First-principles data

Formula; Symmetry; System; Theory; Remark; Result; experiment
orthorhombic Rh2B(010) slab; Pnma; 5.7 Å slab; SG4; -; DOS near EF (about ±0.2 eV) 1.127 states/eV per atom; -
trigonal Co2PtTe6(11-20) slab; P-31m; 6.7 Å slab; DFT-PBEsol; doubtful; DOS near EF (about ±0.2 eV) 0.791 states/eV per atom; -
TaPt2Ni; Pmmn; (100) surface, 11.0 Å film; optB86b-vdW; -; DOS near EF (about ±0.2 eV) 0.511 states/eV per atom; -
orthorhombic Ge2Si2C; Imm2; -; DFT (LDA); -; DOS near EF (about ±0.2 eV) 0.104 states/eV per atom; -
cubic MgRuRhSi(110) slab; F-43m; 12.6 Å slab; AM05; doubtful; DOS near EF (about ±0.2 eV) 0.577 states/eV per atom; -
monoclinic Pd5Se(010) slab; C2/m; 10.8 Å slab; DFT (r2SCAN); -; DOS near EF (about ±0.2 eV) 0.843 states/eV per atom; -
Ta4SnC2P; P-6m2; (11-20) surface, 8.1 Å film; vdW-DF2; -; DOS near EF (about ±0.2 eV) 0.577 states/eV per atom; -
C49 ZrSi2(100) slab; -; 3.7 Å slab; hybrid DFT (HSE06); doubtful; DOS near EF (about ±0.2 eV) 0.528 states/eV per atom; -
tetragonal TbZrSb; I4/mmm; -; hybrid DFT (HSE06); -; "DOS near EF (about ±0.2 eV) 0.546 states/eV per atom; electron spin polarization in an energy window around EF -16.23 %; maximum atom-resolved spin moment 6.240 μ_B"; ordered moment = 5.6 μB (powder, for Tb, 2 K, neutron diffraction)
YHfPt4Ga2; P-6m2; -; DFT-PBEsol; -; "DOS near EF (about ±0.2 eV) 0.489 states/eV per atom; arithmetic mean of the Voigt and Reuss shear moduli 56.88 GPa; VRH-averaged elastic modulus E 153.2 GPa; elastic stiffness coefficient c11 257.7 GPa; elastic stiffness coefficient c12 157.0 GPa; elastic stiffness coefficient c13 108.5 GPa"; -
orthorhombic Sr3Al2Si2(010) slab; Immm; 4.8 Å slab; hybrid DFT (HSE06); -; DOS near EF (about ±0.2 eV) 0.824 states/eV per atom; -
tetragonal MnNiCu2(100) slab; I-4m2; 5.4 Å slab; DFT (r2SCAN); doubtful; "DOS near EF (about ±0.2 eV) 0.475 states/eV per atom; electron spin polarization in an energy window around EF -15.39 %"; -
Mg2Sc2Ag3; R-3m; (0001) surface, 21.3 Å film; vdW-DF; -; DOS near EF (about ±0.2 eV) 0.644 states/eV per atom; -
rhombohedral Mo2GaC; R3m; -; N12; -; "DOS near EF (about ±0.2 eV) 0.537 states/eV per atom; Fermi-surface average of vF 4.419 10⁵ m/s"; -
tetragonal HfTaAg(100) slab; P4/nmm; 13.5 Å slab; MS-PBEl; -; DOS near EF (about ±0.2 eV) 0.912 states/eV per atom; -
monoclinic CsO3(010) slab; P2_1/c; 9.0 Å slab; hybrid DFT (HSE06); doubtful: the cell's symmetry or starting geometry may have kept it from a lower structure; DOS near EF (about ±0.2 eV) 0.463 states/eV per atom; -
La2Sc; -; thin (110)-oriented layer, around 10 Å in thickness; DFT (r2SCAN); -; DOS near EF (about ±0.2 eV) 1.683 states/eV per atom; -
hexagonal Mg3Ga(11-20) slab; P-6m2; 6.4 Å slab; hybrid DFT (HSE06); -; DOS near EF (about ±0.2 eV) 0.339 states/eV per atom; -
hexagonal Au7Cu2(10-10) slab; P-62m; 20.0 Å slab; DFT-PBEsol; -; DOS near EF (about ±0.2 eV) 0.280 states/eV per atom; -
orthorhombic Ir2Ni5Ga(110) slab; Fmmm; 4.2 Å slab; HSE12s; -; "DOS near EF (about ±0.2 eV) 0.323 states/eV per atom; electron spin polarization in an energy window around EF 20.58 %; maximum atom-resolved spin moment 1.292 μ_B"; -
ZrTiSi; P4/nmm; (100) surface, 9.4 Å film; WC; -; DOS near EF (about ±0.2 eV) 1.154 states/eV per atom; -
Ag2Pd3Sn; C2/m; (010) surface, 8.3 Å film; DFT-PBEsol; -; DOS near EF (about ±0.2 eV) 0.416 states/eV per atom; -
TiW2CrN2; P4mm; -; hybrid DFT (HSE06); -; DOS near EF (about ±0.2 eV) 0.218 states/eV per atom; -
monoclinic Mg2HfZr3N6(010) slab; C2/m; 4.8 Å slab; DFT (r2SCAN); -; DOS near EF (about ±0.2 eV) 0.313 states/eV per atom; -
tetragonal SrPdAl3(100) slab; I4mm; 8.7 Å slab; mBEEF; doubtful; DOS near EF (about ±0.2 eV) 0.477 states/eV per atom; -
ScRhAu2; I4/mmm; (100) surface, 9.7 Å film; DFT-PBEsol; -; DOS near EF (about ±0.2 eV) 0.543 states/eV per atom; -
tetragonal MnPd3Al4(110) slab; P4/mmm; 6.3 Å slab; hybrid DFT (HSE06); -; "DOS near EF (about ±0.2 eV) 0.342 states/eV per atom; electron spin polarization in an energy window around EF -1.75 %; maximum atom-resolved spin moment 3.919 μ_B"; -
TaNiAl2; -; (110) film, about 8 Å thick (on the ordered crystal's own axes), with Ti for the outermost Al; DFT-PBEsol; -; DOS near EF (about ±0.2 eV) 0.894 states/eV per atom; -
tetragonal Mg2Sc2Cu(110) slab; I4/mmm; 9.2 Å slab; DFT (r2SCAN); -; DOS near EF (about ±0.2 eV) 0.675 states/eV per atom; -
tetragonal Ag4Al3(101) slab; I4/mmm; 8.5 Å slab; r2SCAN+D4; -; DOS near EF (about ±0.2 eV) 0.331 states/eV per atom; -
orthorhombic SrMg4Ga2(100) slab; Cmmm; 6.8 Å slab; DFT-PBEsol; -; DOS near EF (about ±0.2 eV) 0.806 states/eV per atom; -
Ti2NbGe2; P4/mbm; (100) surface, 10.2 Å film; HSEsol; -; DOS near EF (about ±0.2 eV) 0.560 states/eV per atom; -